Calculated properties

GW (G0W0@PBE) gives ordered Zr0.5Hf0.5O2 (space group Cmmm, No. 65) (on the lattice of ZrGeO4) a calculated smallest direct gap of 5.726 eV.
DFT (PBEsol) predicts that N2NbTi (space group P-6m2, No. 187) (+3% uniaxial strain along [0001]) has a mean transverse strain of -0.547 %.
DFT (PBEsol) gives AuPd2 (space group Immm, No. 71) a lattice constant a of 2.793 Å, a lattice constant b of 3.928 Å, a lattice constant c of 8.388 Å, a density of 14.79 g/cm³, a mean distance to the nearest neighbour of 2.779 Å and a shortest distance from Au to its first shell of neighbours of 2.785 Å.
DFT (PBE) gives Al2Ge2KO8Rb (space group P3, No. 143) (+3% biaxial strain in the (0001) plane) a calculated smallest direct gap of 3.489 eV.
DFT (PBE) gives Y4Pd4AlBi (space group P4/m) (+1.5% uniaxial strain along [100]) a volume of 23 Å³/atom.
PBE+U predicts that CoFe4MnO8 (space group F-43m, No. 216) has a volume of 11 Å³/atom.
PET-MAD-S 1.6 (machine-learned potential) gives GaInO3 (space group Cm, No. 8) (-2.4% biaxial strain in the (010) plane) an energy relative to the unstrained cell of 11.91 meV/atom and a mean in-plane stress, positive in tension of -6.608 GPa.
MACE-MPA-0 (machine-learned potential) predicts that InSe (space group I4/mcm, No. 140) has a volume of 29 Å³/atom.
DFT (PBEsol) gives CdMgO6Sn2 (space group Pmn21, No. 31) (-1.5% biaxial strain in the (001) plane) a lattice constant a of 7.713 Å, a lattice constant b of 5.442 Å, a lattice constant c of 5.445 Å, a density of 6.831 g/cm³, a mean distance to the nearest neighbour of 2.071 Å and a shortest distance from O to its first shell of neighbours of 2.044 Å.
In the lab, Fe0.5Ni0.5 (alloy, Fm-3m) shows an ordered moment of 2.54 μB (single crystal, for Fe, 300 K, disordered, neutron scattering). DFT (LDA) gives FeNi (space group R-3m) a density of states within about 0.2 eV of the Fermi level of 1.104 states/eV per atom, a mean Fermi velocity of 3.227 10⁵ m/s, a spin polarisation near the Fermi level of -21.44 % and a largest spin moment on one atom of 2.165 μB.
DFT (PBEsol) gives InN6Sc4Y (space group Cm, No. 8) a mean electron mass of 0.24 m_e.
BLYP predicts that HfN3NbTi (space group P3m1, No. 156) (remark: doubtful: it includes the strain energy of another functional's geometry) has an energy of formation of -1.6 eV/atom.
DFT (LDA) gives CrN (space group I4/mmm) (+2% uniaxial strain along [001]) a net moment of 0.0 μB/atom.
DFT (r2SCAN) gives B4Rh5 (space group P63/mmc, No. 194) (at 20 GPa) a change in volume of -6.208 %.
DFT (PBE) gives Sn2Pb3Si3 (space group P3m1) a density of 6.099 g/cm³, a mean distance to the nearest neighbour of 2.688 Å, a lattice constant a of 4.416 Å, a lattice constant c of 15.21 Å and a mean distance from the Pb site to its 4 nearest neighbours of 2.857 Å.
DFT (PBE) gives HfO8Ta2Ti (space group Immm, No. 71) a density of states within about 0.4 eV of the Fermi level of 0.435 states/eV per atom, a spin polarisation near the Fermi level of 41.91 % and a largest spin moment on one atom of 0.560 μB.
When Pd (Fm-3m) is measured, the bulk modulus is 189 GPa (fcc, 293 K, adiabatic). DFT (r2SCAN) gives Pd a bulk modulus of 185 GPa.
rev-vdW-DF2 gives BN2Sb (space group P-62m, No. 189) (remark: doubtful) a lattice constant c of 5.730 Å.
PET-MAD-S 1.6+D3(BJ) (machine-learned potential) predicts that KSbS2 (space group R-3m) has a shear modulus (Hill average) of 25.62 GPa, a Young's modulus (Hill average) of 63.88 GPa, an elastic constant C11 of 80.32 GPa, an elastic constant C12 of 22.50 GPa, an elastic constant C13 of 26.94 GPa and an elastic constant C33 of 65.94 GPa.
rev-vdW-DF2 predicts that Cl2MoP2V (space group P-6m2, No. 187) has a density of states within about 0.2 eV of the Fermi level of 0.892 states/eV per atom.
When Ba (Im-3m) is measured, the bulk modulus is 9.3 GPa (quoted experiment). PBE+D3(BJ) predicts that Ba (space group Fm-3m) has a bulk modulus of 8 GPa.
DFT (PBE) gives FeMnNi5Pd (space group Amm2, No. 38) (-1.2% uniaxial strain along [010]) a net moment of 1.2 μB/atom.
DFT (PBE) gives SiGeO4 (space group P21) (+3% biaxial strain in the (001) plane) a lattice constant a of 5.192 Å, a lattice constant b of 8.792 Å, a lattice constant c of 5.138 Å, a density of 2.702 g/cm³, a mean distance to the nearest neighbour of 1.649 Å and a shortest distance from Si to its first shell of neighbours of 1.618 Å.
DFT (r2SCAN) predicts that Mo3ReS8 (space group P-6m2, No. 187) (+3% biaxial strain in the (0001) plane) has a largest spin moment on one atom of 0.466 μB.